Simulation summary

| Compound | Symmetry | Case | Theory | Remark | Result | observed |
|---|---|---|---|---|---|---|
| Gd3Be2AlO8 | P2_1/c | - | hybrid DFT (HSE06) | - | calculated band gap Eg 6.04 eV | - |
| TiWFe4Al2 | R3m | - | DFT (r2SCAN) | - | E_form -0.14 eV atom⁻¹ | - |
| InTeCl | P2_13 | - | r²SCAN+rVV10 | - | ρ_calc 4.76 g/cc; energy relative to the most stable decomposition products 54 meV per atom; cohesive energy 2.98 eV atom⁻¹ | - |
| Ga5As4 | I-4m2 | - | r²SCAN+rVV10 | - | B0 69 GPa | - |
| RbLi2Bi2SbTe3Se3 | P3m1 | non-spin-polarized | r²SCAN+rVV10 | - | calculated min. direct gap 0.88 eV | - |
| Ta2FeOsAl2 | P4/mmm | - | DFT (r2SCAN) | - | ρ_calc 12.32 g/cc; energy relative to the most stable decomposition products 240 meV per atom; cohesive energy 6.18 eV atom⁻¹; DOS at the Fermi level 0.63 per eV per atom | - |
| La4O5Te | I-4m2 | - | DFT (r2SCAN) | - | net magnetization 0.00 Bohr magnetons per atom | - |
| Li31GdCO7Cl16 | P4mm | - | a learned potential, on a structure that the potential relaxed and DFT didn't | - | mean atomic volume of the structure optimised with a machine-learned potential and not with DFT 13.68 Å^3/atom; E_f (MLIP energy and geometry, not DFT-relaxed) -1.944 eV atom⁻¹; ΔE_MLIP vs. competing phases (MLIP-relaxed, not DFT-relaxed) 74 meV per atom | - |
| Sr2SnO4(100) surface | Cmce | - | DFT (r2SCAN) | - | γ_surf 1.06 J/m² | - |
| OsPt3Sb3As3Te2 | P21 | - | hybrid DFT (HSE06) | - | calculated band gap Eg 0.43 eV | - |
| GaAl2As2P | Cmc2_1 | - | hybrid DFT (HSE06) | - | cell volume per atom 22.1 Å^3/atom | - |
| La4PoTe5 | Pmc2_1 | - | r²SCAN+rVV10 | - | net magnetization 0.00 Bohr magnetons per atom | - |
| Al2TeO6 | P321 | - | hybrid DFT (HSE06) | - | calculated min. direct gap 5.26 eV; bandgap calculated with spin–orbit coupling (SOC) 5.27 eV; ρ_calc 5.36 g/cc; energy relative to the most stable decomposition products 66 meV per atom | - |
| NbNi2Si2 | I4/mmm | - | a learned potential, on a structure that the potential relaxed and DFT didn't | - | mean atomic volume of the structure optimised with a machine-learned potential and not with DFT 12.71 Å^3/atom; E_f (MLIP energy and geometry, not DFT-relaxed) -0.581 eV atom⁻¹; ΔE_MLIP vs. competing phases (MLIP-relaxed, not DFT-relaxed) 50 meV per atom | - |
| ScNiGe3(131) surface | Cmmm | - | PET-MAD | - | ΔE_ads of undissociated H2S (relaxed and computed with an ML potential) -0.82 eV | - |
| DyCo2Ga | Pmma | - | DFT (r2SCAN) | 4f moments left out; the magnetic order is undecided | maximum atomic magnetic moment μ_max 1.88 μ_B; magnetisation μ0M 0.00 T; Fermi-level spin polarization magnitude 0.00 %; magnetic energy difference ΔE = E_other − EFM (lowest-energy other order) -2 meV per magnetic atom | - |
| Nb2Ga2GeSi | Pmma | - | DFT (r2SCAN) | - | ρ_calc 7.44 g/cc; energy relative to the most stable decomposition products 14 meV per atom; cohesive energy 4.93 eV atom⁻¹; DOS at the Fermi level 0.23 per eV per atom | - |
| Sm2Mg2NiCuBi4 | Pmm2 | - | HSE06+D3 | - | ρ_calc 8.98 g/cc; energy relative to the most stable decomposition products 46 meV per atom | - |
| Cs2Li2BeAl2As4 | Ibam | - | r²SCAN+rVV10 | - | E_form -0.65 eV atom⁻¹ | - |
| Ni3Pt4 | R3 | - | DFT (r2SCAN) | - | ρ_calc 16.70 g/cc; energy relative to the most stable decomposition products 47 meV per atom; cohesive energy 5.32 eV atom⁻¹; DOS at the Fermi level 0.97 per eV per atom | - |
| Ba3Sn2O7 | I4/mmm | (001) surface, sites: 1 | the study of adsorption in the RPA (on RPBE's orbitals and r²SCAN+rVV10's structures) | - | E_ads^RPA(CO) -0.08 eV | - |
| GeSi9 | R3m | - | HSE06+D3 | - | E_form 0.02 eV atom⁻¹ | - |
| Lu2Ge2O7 | C2/m | - | r²SCAN+U | - | cell volume per atom 13.6 Å^3/atom | Lu2Ge2O7 (P41212): volume = 12.43 Å³/atom (diffraction) |
| GaTaF6 | P1 | - | DFT (r2SCAN) | - | shear modulus G 6 GPa; E-modulus 16 GPa | - |
| YSnF7 | P2_1 | - | DFT (r2SCAN) | - | conduction-band effective mass 0.88 m_0 | - |
| takedaite (Ca3(BO3)2) | - | - | a calculation of Ce³⁺'s light (r²SCAN+U ΔSCF and a learned potential's force constants) | - | bandwidth of each component of the Ce³⁺ emission doublet at 300 K 239 meV | - |
| InAlCl4 | P2_1/c | - | DFT (r2SCAN) | - | self-trapped hole level depth 2.92 eV; self-trapped hole (STH) binding energy 1.30 eV | - |
| anatase HfO2 | I41/amd | no spin | r²SCAN+U | - | E_form -3.87 eV atom⁻¹ | HfO2 (P21/c): formation enthalpy = -1117 kJ/mol (298 K) |
| Cu3Ta7O19 | P6_3/m | - | DFT-PBEsol | - | B0 207 GPa | - |
| NaLiHfGeO5 | P2_1 | - | r²SCAN+rVV10 | - | net magnetization 0.00 Bohr magnetons per atom | - |
| TiNi6Pt4ZnAl8 | I-4 | - | DFT-PBEsol | - | shear modulus G 49 GPa; E-modulus 134 GPa | - |
| MgV4O10 | P-1 | - | r²SCAN+U | - | shear modulus G 51 GPa; E-modulus 125 GPa | - |